According to r²SCAN, Si2BAs in I-42d has a bulk modulus of 113 GPa. According to LDA, Co4Zr3Si4 in Immm has a bulk modulus of 205 GPa. According to r²SCAN, mercury indium sulfide thiospinel has a bulk modulus of 72 GPa. According to r2SCAN+rVV10, TlErZnS3 in R-3m has a bulk modulus of 61 GPa. According to r²SCAN, Co4HfSi2 in P42/mnm has a bulk modulus of 187 GPa. At the r2SCAN+U level, Ba5VMo4O20 in P-1 shows a bulk modulus of 63 GPa. According to r2SCAN+rVV10, MoHg6Mg8CuTe16 in Cm has a bulk modulus of 41 GPa. At the r²SCAN level, OsW3C2 in P-6m2 shows a bulk modulus of 380 GPa. According to r²SCAN, Al2Nb4C3 in P63/mmc has a bulk modulus of 193 GPa. According to r2SCAN+rVV10, In7GeCAs7S32 in P1 has a bulk modulus of 25 GPa. According to r²SCAN, CaSiTeO6 in P-6c2 has a bulk modulus of 130 GPa. At the r²SCAN level, PbGeO3 in R-3 shows a bulk modulus of 34 GPa. In experiments on PbGeO3 (Pm-3m), the bulk modulus is 196 GPa (powder, Birch-Murnaghan fit to diamond-anvil-cell P-V data). At the r²SCAN level, TiVC2 in P4/nmm shows a bulk modulus of 288 GPa. According to r²SCAN, W7TiAs2 in Pmma has a bulk modulus of 148 GPa. At the r2SCAN+rVV10 level, monoclinic InVO4 in C2/m shows a bulk modulus of 133 GPa. When InVO4 (CrVO4-type, Cmcm) is measured, the bulk modulus is 69 GPa. According to r²SCAN, GaEu3O in P4/mbm has a bulk modulus of 51 GPa. At the r²SCAN level, SrTe2O7 in P31 shows a bulk modulus of 107 GPa. According to r²SCAN, MgPtMoO6 in P312 has a bulk modulus of 130 GPa. According to r²SCAN, ZnGeBr6 in C2/c has a bulk modulus of 4 GPa. According to r²SCAN, Ta12ScAs8S8 in R3m has a bulk modulus of 111 GPa. At the GGA-PBEsol level, ZrRuBeSi in F-43m shows a bulk modulus of 187 GPa. According to r²SCAN, Heusler GaNbCo2 has a bulk modulus of 206 GPa. At the r²SCAN level, NiAuPb3 in P21/m shows a bulk modulus of 57 GPa. At the r²SCAN level, La2PdGa in P21/m shows a bulk modulus of 59 GPa. At the r2SCAN+rVV10 level, U2ScLiO4Cl8 in C2 shows a bulk modulus of 17 GPa. According to r²SCAN, Cu3Cd2Zn2GaAl2Te8Se2 in C2 has a bulk modulus of 53 GPa. At the r²SCAN level, Hf4Ta4GeSi8As3SeS3 in Cm shows a bulk modulus of 141 GPa. At the r²SCAN level, Ho2InGe2 in P4/mbm shows a bulk modulus of 75 GPa. At the r²SCAN level, BaY5Sb2Te4 in P4/mmm shows a bulk modulus of 55 GPa. At the r²SCAN level, Al2Si34C35O in Fmm2 shows a bulk modulus of 223 GPa. At the r²SCAN level, CsTa12W14Sb4 in P4/mmm shows a bulk modulus of 106 GPa. According to r²SCAN, Mg2Cu2Li2PH4Br9 in P1 has a bulk modulus of 14 GPa.